Simulation summary

At the r2SCAN level, Ni4CuAgIn6 (P2/m) (+1.6% [100] uniaxial strain) shows an average volume per atom of 18.3 Å3/atom.
According to PBEsol, K2CdZnF6 (Fm-3m) has an average volume per atom of 14.9 Å3/atom.
According to PET-OMat-S (machine-learned potential), Ta2Se3 (P21/m) (-1.5% biaxial strain in the (001) plane) has an average volume per atom of 20.2 Å3/atom.
According to HSE06, MgZnHg2Te4 (I-42m) has an average volume per atom of 33.3 Å3/atom.
According to r2SCAN, FeCSi (C2/m) (FM) has an average volume per atom of 9.5 Å3/atom.
At the SevenNet-l3i5 (machine-learned potential) level, titanite-type CaGe2O5 (C2/c) shows an average volume per atom of 11.9 Å3/atom. When CaGe2O5 (P1) is measured, the volume is 11.28 Å³/atom (diffraction).
According to PBEsol, LiNaBi2Ti4O12 (Amm2) (remark: doubtful: it relaxed to a cell whose proportions differ from the given one's by over 8%) has an average volume per atom of 12.2 Å3/atom.
According to HSE06, PdNiPtSi2 (Pmc2_1) has an average volume per atom of 13.2 Å3/atom.
At the HSE06 level, W3Te4 (P63/m) shows an average volume per atom of 23.8 Å3/atom.
At the PBEsol level, RhNiAgIr3 (Amm2) shows an average volume per atom of 14.0 Å3/atom.
According to PBEsol, NiCu3 (Pmm2) has an average volume per atom of 11.1 Å3/atom.
According to r2SCAN, post-aragonite SrCO3 has an average volume per atom of 11.7 Å3/atom. In experiments on SrCO3 (Pnma), the volume is 12.95 Å³/atom (diffraction).
According to LDA, Zn2Ta3O8 (C2/m) has an average volume per atom of 11.6 Å3/atom.
At the PBEsol level, CuNi2VS4 (P-42m) shows an average volume per atom of 17.8 Å3/atom.
At the rSCAN level, AuPbBi (P3m1) shows an average volume per atom of 29.5 Å3/atom.
At the PBEsol level, Tl2Ga2SeTe3 (Fmm2) shows an average volume per atom of 28.4 Å3/atom.